Simulation summary

Rb4BaF5 (I4/m) by r²SCAN → root mean square Fermi velocity 3.76 10⁵ m/s, ħω_p,a 0.75 eV, ħω_p,b 0.75 eV, c-axis plasma frequency 2.05 eV
Ca2PCl (R-3m) by r²SCAN → E_form -1.93 eV per atom
Ho3Pd3Ga8 (Immm) by isotropic Eliashberg theory in r²SCAN → superconducting T_c within the isotropic approximation to Eliashberg theory 0.1 K
orthorhombic CaGe2O5 by r²SCAN → calculated density 5.08 g/cc, energy relative to competing phases -12 meV per atom, E_coh 5.29 eV per atom [lab value: CaGe2O5 (phase not stated): density = 4.86 g/cm³]
Pr2Zn7Al (P-4m2) by Meep, on r²SCAN → extinction ratio of the wire grid at 365 nm 30.5 dB, wire-grid transmission for the passed polarisation at 365 nm 66 %
Lu2GeO5 (101) surface (C2/c) by r²SCAN → surface energy γ 1.22 J m-2
DyNiGa4 (Cmcm) by r²SCAN → modulus of rigidity 53 GPa, Young's modulus of elasticity 135 GPa
Na2ZnGeO4 (Pc) by r²SCAN+rVV10 → V/N 13.1 A^3/atom [lab value: volume = 13.26 Å³/atom (diffraction)]